CaSe2O5 (Pbca): theory against experiment

Volume
- experiment: 14.98 Å³/atom (diffraction)
- calculated, r²SCAN: 15.11 Å³/atom
- calculated, HSE: 15.58 Å³/atom